DFT results

| Formula | Space group | Functional | Result | experimental value |
|---|---|---|---|---|
| Th3P4-type Nd<sub>3</sub>Te<sub>4</sub> | - | revPBE+D3 | energy of formation -1.49 eV/atom | - |
| MoB-type WB | - | rev-vdW-DF2 | volume 10.4 Å³/atom | volume 10.27 Å³/atom (diffraction) |
| γ-AgI | - | LDA | energy of formation -0.15 eV/atom | formation enthalpy -14.91 kcal/mol (zinc blende (γ)) |
| EuCdGeS<sub>4</sub> | Ama2 | r2SCAN+rVV10 | spin moment of Eu 6.82 μB | - |